Calculated properties

compound	space group	system	theory	remark	result	experiment
Cl	Pbca	at 8 GPa	rVV10	doubtful: it relaxed to a cell whose proportions differ from the given one's by over 8%	volume 20.1 Å^3/atom	Cl (Cmce) at ambient pressure: volume = 29.12 Å³/atom (160 K, diffraction)
orthorhombic Sn3N4	Pnma, orthorhombic	-	HSEsol+SOC	-	calculated electronic band gap 1.64 eV	Sn3N4 (γ, spinel, Fd-3m): band gap = 1.55 eV
tetragonal CoAl8	I4/mmm, tetragonal	-	SevenNet-0 (machine-learned potential)	-	elastic constant C11 81.34 GPa; elastic constant C12 90.71 GPa; elastic constant C13 65.71 GPa; elastic constant C33 117.9 GPa; elastic constant C44 5.94 GPa	-
tetragonal Nb2VMo	P4/mmm, tetragonal	-	RPA@r2SCAN	doubtful: it includes the strain energy of another functional's geometry	formation energy per atom -0.04 eV/atom	-
InAlTeSe2	Cm	-	rVV10	-	avg. 1NN shell distance (Se site) 2.450 Å	-
monoclinic Co2Ge3	C2/c, monoclinic	-	LAK	-	mean density of states in a window of roughly ±0.2 eV centred on E_F 0.351 states/eV per atom	-
monoclinic Cu2PbS3	Cc, monoclinic	-	DFT-HSE06	-	calculated electronic band gap 0.00 eV	-
trigonal PbBi2O6	P-31m, trigonal	-	PBEsol+U	-	m_e* 0.39 m0	-